Computed values

DFT (PBEsol) run on Al [Fm-3m] finished: calculated density = 2.775 g/cm³, mean nearest-neighbor separation = 2.837 Å, lattice constant a = 4.012 Å, avg. NN distance at the Al site (12 neighbors) = 2.837 Å; vs expt.: density = 2.69 g/cm³ (298 K, pure), a = 4.05 Å (fcc, 298 K, X-ray diffraction)
DFT (PBE) run on Nb2InC [P63/mmc], on the lattice of Nb2AlC finished: density of electronic states g(E) within roughly 0.2 eV on either side of the Fermi level = 0.414 states/eV per atom
PET-OMat-S (machine-learned potential) run on cadmium metagermanate ilmenite finished: lattice thermal conductivity (κ_xx + κ_yy + κ_zz)/3 at room temperature = 6.072 W/(m K), in-plane (⊥ c) lattice thermal conductivity at room temperature = 6.489 W/(m K), c-axis lattice thermal conductivity at room temperature = 5.237 W/(m K), Tr(κ_L)/3 at room temperature with zero isotopic mass variance = 6.163 W/(m K)
DFT (PBEsol) run on BeZnS2 [P-4m2] finished: hole effective mass (harmonic mean over directions) = 0.432 m0, VRH shear modulus G = 46.57 GPa, Young's modulus (Voigt–Reuss–Hill average) = 118.7 GPa, elastic constant C11 = 157.6 GPa, elastic constant C12 = 36.22 GPa
DFT (r2SCAN) run on LaAl4 [I4/mmm] finished: density of electronic states g(E) within roughly 0.2 eV on either side of the Fermi level = 0.484 states/eV per atom
PET-OMAD-S (machine-learned potential) run on NaCl-type calcium monosulfide, +2.4% [001] uniaxial strain finished: strain energy per atom = 4.587 meV per atom, applied uniaxial stress (σ > 0 for tension) = 2.623 GPa
PET-OMAD-S (machine-learned potential) run on CsCl-type LaCd [Pm-3m], under 2 GPa finished: mean atomic volume = 27.9 Å³ per atom; vs expt.: LaCd (Pm-3m) at ambient pressure: volume = 29.66 Å³/atom (diffraction)
DFT (r2SCAN) run on PtGe [P63/mmc] finished: mean atomic volume = 17.1 Å³ per atom; vs expt.: PtGe (Pnma): volume = 16.08 Å³/atom (diffraction)
PBE+D3(BJ) run on AlBNP [R3m] finished: elastic constant C33 = 407.2 GPa, elastic constant C44 = 84.98 GPa, ν_H = 0.216, longitudinal sound velocity v_l (polycrystalline) = 10.49 km s⁻¹, transverse sound velocity v_t of the polycrystalline aggregate = 6.311 km s⁻¹, Debye temperature Θ_D from the average sound velocity = 924.4 K
DFT (PBEsol) run on hexagonal tantalum diboride finished: density of electronic states g(E) within roughly 0.4 eV on either side of the Fermi level = 0.319 states/eV per atom, VRH shear modulus G = 213.2 GPa, Young's modulus (Voigt–Reuss–Hill average) = 523.3 GPa, elastic constant C11 = 628.4 GPa, elastic constant C12 = 147.4 GPa, elastic constant C13 = 212.3 GPa; vs expt.: shear modulus = 228 GPa (powder), Young's modulus = 550 GPa
DFT (PBEsol) run on Ta3VC2 [P3m1] finished: density of electronic states g(E) within roughly 0.2 eV on either side of the Fermi level = 0.332 states/eV per atom, VRH shear modulus G = 139.1 GPa, Young's modulus (Voigt–Reuss–Hill average) = 353.9 GPa, elastic constant C11 = 485.8 GPa, elastic constant C12 = 153.2 GPa, elastic constant C13 = 141.0 GPa
DFT (PBEsol) run on CuAu-I GaAlAs2, (110) biaxial strain, ε = -1.2% finished: strain along the (110) plane normal = 1.158 %
PET-OMat-S (machine-learned potential) run on Al2NP [Pmc21] (remark: doubtful) finished: lattice thermal conductivity (κ_xx + κ_yy + κ_zz)/3 at room temperature = 46.65 W/(m K), Tr(κ_L)/3 at room temperature with zero isotopic mass variance = 46.66 W/(m K)
DFT (LDA) run on Si2GeSn [Pmm2], +2.25% biaxial strain in the (001) plane, other dimensions held finished: calculated E_g = 0.00 eV
HSE06@PBE run on Ga2AlAs3 [I-4m2] finished: calculated E_g = 1.62 eV
WC run on YTlSe2 [R-3m] finished: calculated E_g = 1.08 eV
SevenNet-l3i5 (machine-learned potential) run on WTaC [R3m] finished: K_0 = 213 GPa
MACE-MPA-0 (machine-learned potential) run on hexagonal LiO [P63/mmc] finished: mean atomic volume = 8.7 Å³ per atom; vs expt.: volume = 8.47 Å³/atom (diffraction)
DFT (PBEsol) run on AuAg2Sn [P-6m2] (remark: doubtful) finished: density of electronic states g(E) within roughly 0.2 eV on either side of the Fermi level = 0.302 states/eV per atom, average Fermi velocity = 10.12 10⁵ m/s
DFT (PBEsol) run on lanthanum aluminum germanide [I4_1md] finished: enthalpy of formation = -0.74 eV atom⁻¹
RPBE run on cubic boron nitride, under 6 GPa finished: mean atomic volume = 5.9 Å³ per atom; vs expt.: BN (F-43m) at ambient pressure: volume = 5.91 Å³/atom (diffraction)
WC run on GaAl2P3 [I-4m2] (remark: doubtful) finished: average electron effective mass = 0.33 m0
DFT (PBE) run on Nb2AlC MAX phase [P63/mmc] finished: density of electronic states g(E) within roughly 0.2 eV on either side of the Fermi level = 0.406 states/eV per atom
DFT (PBEsol) run on NaTlO2 [R-3m] finished: lattice constant a = 3.368 Å, c-axis lattice parameter = 16.48 Å, calculated density = 7.983 g/cm³, mean nearest-neighbor separation = 2.344 Å, shortest O–neighbor distance in the first coordination shell = 2.306 Å, longest O bond length in the first coordination shell = 2.460 Å; vs expt.: a = 3.35, c = 16.5 Å (α-NaFeO2 type)
DFT (PBEsol) run on AlB2-type YB2 [P6/mmm], -1.5% biaxial strain in the (10-10) plane finished: mean atomic volume = 11.5 Å³ per atom; vs expt.: unstrained YB2 (P6/mmm): volume = 11.98 Å³/atom (diffraction)
PET-OMAD-S (machine-learned potential) run on lanthanum nickel borocarbide [I4/mmm] (remark: without LO-TO splitting) finished: top zone-centre optical mode = 1231 cm-1
AM05 run on fluorite-type lutetium dihydride [Fm-3m] finished: lowest optical phonon frequency at Γ (imaginary shown as negative) = 998.3 cm-1
MACE-MPA-0 (machine-learned potential) run on Ti2CO [R-3m] finished: K_0 = 213 GPa
DFT (PBE) run on NaCl-type lithium bromide, under 15 GPa finished: mean atomic volume = 15.5 Å³ per atom; vs expt.: LiBr (Fm-3m) at ambient pressure: volume = 20.81 Å³/atom (diffraction)
DFT (PBE) run on ScGaAl2N4 [P4mm] (remark: doubtful) finished: average electron effective mass = 0.23 m0
DFT (r2SCAN) run on WC-type molybdenum monophosphide finished: density of electronic states g(E) within roughly 0.2 eV on either side of the Fermi level = 0.371 states/eV per atom, average Fermi velocity = 6.425 10⁵ m/s, intraband plasma frequency ω_p (isotropic average) = 5.523 eV, ħω_p,ab = 5.210 eV, unscreened plasma frequency along c = 6.100 eV, (ρλ)_avg over directions = 11.30 10⁻¹⁶ Ω m²
DFT (PBEsol) run on TaNbMo [I4mm] finished: density of electronic states g(E) within roughly 0.2 eV on either side of the Fermi level = 0.874 states/eV per atom, average Fermi velocity = 5.345 10⁵ m/s, intraband plasma frequency ω_p (isotropic average) = 7.263 eV, ħω_p,ab = 7.763 eV, unscreened plasma frequency along c = 6.141 eV, (ρλ)_avg over directions = 6.452 10⁻¹⁶ Ω m²